According to CHGNet 0.3.0+D3(BJ) (machine-learned potential), a sheet of CdCl2-type NiCl2 (space group R-3m) (1 layer) has a cleavage energy of 0.26 J/m2.
According to LDA, a 2D sheet of InGaSe₃ (indium gallium selenide) has an electronic density of states near the Fermi level (within about 0.4 eV) of 0.057 states/eV per atom.
According to HSE, ZnCdP₂S₆ (space group C2) has a calculated E_gap of 3.14 eV.
At the PBE+D3(BJ) level, MoWS₂Se₂ (space group Pm) shows a formation energy from the elements of -0.80 eV atom⁻¹.
At the SevenNet-0 (machine-learned potential) level, PuNi3-type Fe₃Th shows a G_Hill of 25.49 GPa, a Hill-averaged Young's modulus of 70.95 GPa, an elastic stiffness constant C11 of 146.7 GPa, an elastic stiffness constant C12 of 95.45 GPa, an elastic stiffness constant C13 of 88.19 GPa and an elastic stiffness constant C33 of 146.1 GPa.
At the GGA-PBEsol level, the (101̄0) surface plane of Sn₃STe₂ (space group P3̄m1) (t_film = 7.5 Å) shows a calculated E_gap of 0.47 eV.
At the GGA-PBE level, the (010) surface plane of PtPdSi₂ (platinum palladium silicide) (space group P2₁/m) (t_film = 5.4 Å) shows an electronic density of states near the Fermi level (within about 0.2 eV) of 0.430 states/eV per atom.
At the PET-MAD-S 1.6 (machine-learned potential) level, K2S3 (space group Cmc21) shows an average volume per atom of 27.2 Å^3/atom. In the lab, it shows a volume of 27.08 Å³/atom (diffraction).
According to GGA-PBEsol, a Sn-on-As substitution (SnAs) in Nb₂Ta₂AsP₃ (space group C2) (1/4 substitution) (remark: doubtful) has a ΔE_sub of 2.84 eV.
According to LDA, NbVN2 (space group P3m1) has a calculated E_gap of 0.00 eV.
At the r²SCAN+D3(BJ) level, a Sb-on-Se substitution (SbSe) (next to 2 Ge and 1 Sn) in SnGeSe₄ (space group P2/m) (1/16 substitution) shows a ΔE_sub of 1.04 eV.
According to GGA-PBE, a neutral Au-on-Sn antisite (AuSn) in intermetallic Au₅Sn (space group R32) (24-atom host supercell) has an average outward displacement of the defect's nearest neighbors of -0.031 Å and a largest atomic shift in the host crystal of 0.045 Å.
At the r²SCAN level, a neutral N interstitial (Nᵢ) in Ge₅SiN₈ (space group I4̄) (28-atom supercell, referenced to the pure elements) shows a defect formation energy of 4.19 eV.
According to GGA-PBE, the (112̄0) surface plane of CuPt-ordered GaAlAs₂ (t_film = 4.0 Å) (remark: doubtful: it includes the strain energy of another functional's geometry) has a surface energy σ of 0.51 J/m2.
According to GGA-PBE, the (001) surface plane of cubic NbC (t_film = 13.5 Å) has an electronic DOS g(E_F) of 0.324 states/eV per atom.
At the optB88-vdW level, a sheet of MoSTe (space group P-3m1) (3 layers) (remark: doubtful) shows an ionisation energy of 3.76 eV.
At the optB88-vdW level, WTiO4 (space group P-421m) shows an electronic density of states near the Fermi level (within about 0.4 eV) of 0.499 states/eV per atom.
According to r²SCAN+D3(BJ), the (100) surface plane of Al₂GaSb₂As (space group Imm2) (t_film = 4.3 Å) has an E_vac − E_CBM of 3.64 eV.
At the GGA-PBE level, intermetallic FeCo₃PdNi₃ (space group P4mm) (remark: doubtful) shows a c of 7.136 Å.
According to GGA-PBEsol, the (100) surface plane of ZrSiO₄ (space group I4̄m2) (t_film = 5.6 Å) has an E_vac − E_CBM of 2.68 eV.
According to optB88-vdW, neutral Cu in an interstitial position (Cuᵢ) in Mo₄STe₇ (space group P3m1) (36-atom host supercell) (remark: doubtful) has a total magnetic moment per cell of 0.002 μB and a largest local magnetic moment (spin contribution) of 0.002 μB.
According to SevenNet-0 (machine-learned potential), a Br-on-Se substitution (BrSe) (site 3 of 4) in NbW₂MoSe₈ (niobium tungsten molybdenum selenide) (space group P6̄m2) (1/24 substitution) (remark: doubtful: it includes the strain energy of another functional's geometry) has a ΔE_sub of 0.84 eV.
At the GGA-PBEsol level, a neutral Ti interstitial (Tiᵢ) in ZrTi₃O₈ (zirconium titanium oxide) (space group Pm) (24-atom supercell, referenced to the pure elements) shows a defect formation energy of 0.43 eV.
According to r²SCANh, Sr₂TiSnO₆ (strontium titanium tin oxide) (space group I4/m) has a calculated E_gap of 4.12 eV.
At the HSE level, a sheet of Ta2V2TeSe7 shows a magnetization M of 0.31 μB per atom.
At the GGA-PBEsol level, the (110) surface of SrCu2N2 (space group P2/m) (12.5 Å film) shows a surface energy σ of 0.02 J/m2.
According to GGA-PBE, quartz (SiO₂) (space group P3₁21) has an average volume per atom of 12.6 Å^3/atom. When it is measured, the volume is 12.56 Å³/atom (diffraction).
At the PW91 level, the (110) surface plane of HgTe (mercury telluride) (space group F4̄3m) (t_film = 4.6 Å) (remark: doubtful: it includes the strain energy of another functional's geometry) shows a surface energy σ of 0.07 J/m2.
At the LDA level, MgCd₄ZnSe₆ (magnesium cadmium zinc selenide) (space group Pm) shows a formation energy from the elements of -0.67 eV atom⁻¹.
According to r²SCAN, cubic SnSrO₃ has a calculated widest band gap in the vicinity of the Fermi level of 1.612 eV and a calculated HOMO-LUMO gap of 1.612 eV. Experimentally, SnSrO3 (Pnma) has a band gap of 3.88 eV (powder, optical absorption edge).
According to GGA-PBEsol, a 2D sheet of Bi₄S₃Te₃ has an ionisation energy of 5.58 eV.
At the LDA level, SnSi₂CGe₂ (space group P1) shows an electronic density of states near the Fermi level (within about 0.4 eV) of 0.151 states/eV per atom.